[r²SCAN+U+rVV10] MnCl (R-3m): largest atomic magnetic moment = 4.37 μ_B, μ0M = 0.00 T, E(lowest non-FM order) − E(FM) = -311 meV per magnetic atom
[r2SCAN meta-GGA] InGd2CaN (P4/mmm): shear modulus G = 59.8 GPa, Young modulus = 142 GPa
[r2SCAN meta-GGA] TlSc5S8 (C2/m): magnetization M = 0.00 μB/atom
[r²SCAN+rVV10] BiMg2I (P-3m1): E_f = -0.60 eV per atom
[r²SCAN+U] Nb2Mn2O9 (C2/m): average volume per atom = 10.8 Å^3/atom
[r2SCAN meta-GGA] Fe5Na3O8 (P-4): mass density = 3.89 g/cc, formation energy with respect to competing phases = 68 meV/atom, atomization energy per atom = 4.72 eV per atom
[r2SCAN meta-GGA] UScO4 (I4/mcm) (remark: the magnetic order is undecided): magnetization M = 0.17 μB/atom
[r²SCAN+rVV10] Mn4Cs2Sb3H (Amm2): average volume per atom = 29.5 Å^3/atom
[r²SCAN+D4] AlH2Cl (C2/m): E_f = -0.49 eV per atom
[constrained RPA (on r²SCAN's bands without spin)] AgCs2F4 (Cmce), bands: r2scan: cRPA Hubbard U for the frontier d bands = 3.0 eV, U/W for the frontier d manifold in the constrained random-phase approximation = 7.02, interionic electron-transfer cost normalised to the hopping-induced spread of the orbitals = 7.35
[r2SCAN meta-GGA] Li2Cd2O3 (C2/m): E_f = -1.51 eV per atom
[r2SCAN meta-GGA] Al2Ga4LuYb (P4/mmm): E_f = -0.47 eV per atom
[GGA-PBE] BeCo2 (I4/mcm): E_f = -0.13 eV per atom
[r2SCAN meta-GGA] AlIrRuFe2 (I4mm): magnetization M = 0.00 μB/atom
[r2SCAN meta-GGA] IrS2 (P-3m1): magnetization M = 0.00 μB/atom
[HSE06 hybrid DFT] LiB3O5 (Amm2): magnetization M = 0.00 μB/atom
[r²SCAN+rVV10] YAgZn2Te4 (P3m1): magnetization M = 0.00 μB/atom
[r2SCAN meta-GGA] LiRuAs (P4/nmm): magnetization M = 0.00 μB/atom
[r²SCAN+D4] S2O3Br3 (C2): average volume per atom = 24.5 Å^3/atom
[r2SCAN meta-GGA] RuCs2AsH6 (Imm2): average volume per atom = 17.8 Å^3/atom
[r2SCAN meta-GGA] RbAuF4 (I4/mcm): mass density = 5.23 g/cc, formation energy with respect to competing phases = -117 meV/atom, atomization energy per atom = 3.24 eV per atom [observed: density = 5.25 g/cm³ (KBrF4 type, powder, X-ray density)]
[r2SCAN meta-GGA] NiMn2FeO6 (R3): E_f = -1.80 eV per atom
[r²SCAN+rVV10 fit to orders, mean field] NiCsBr3 (Pm-3m), transition: Néel: T_N^MF (total-energy mapping) = 789 K
[GGA-PBEsol] scheelite-type WBaO4 (I4_1/a): magnetization M = 0.00 μB/atom
[r2SCAN meta-GGA] ZrLi2As2 (P-3m1): theoretical Eg = 0.00 eV
[r²SCAN+U+rVV10] CrFeRb2Br6 (P2/m): magnetization M = 0.00 μB/atom
[r2SCAN meta-GGA] Pb3Yb5 (P6_3/mcm): magnetization M = 0.16 μB/atom
[r²SCAN+U+rVV10] V2AgK2F14 (P2_1): E_f = -2.69 eV per atom
[r2SCAN meta-GGA] antiperovskite AgMn3N (Pm-3m): largest atomic magnetic moment = 3.30 μ_B, μ0M = 1.96 T, absolute spin polarisation at the Fermi level = 19 %, E(lowest non-FM order) − E(FM) = 12.1 meV per magnetic atom [observed: ordered moment = 3.1 μB (for Mn)]
[r2SCAN meta-GGA] InW7Nb2 (P4/mmm), NM calculation: E_f = 0.04 eV per atom
[r²SCAN+U] ScMoO7P (R3): mass density = 2.68 g/cc, formation energy with respect to competing phases = 50 meV/atom
[the Hubbard-I limit (on PBEsol, with multiplets scaled to measurement)] HfEu2BaO6 (C2/m): energy to transfer an electron from the filled bands into the 4f shell = 3.1 eV, Hubbard-I lanthanide valency = 3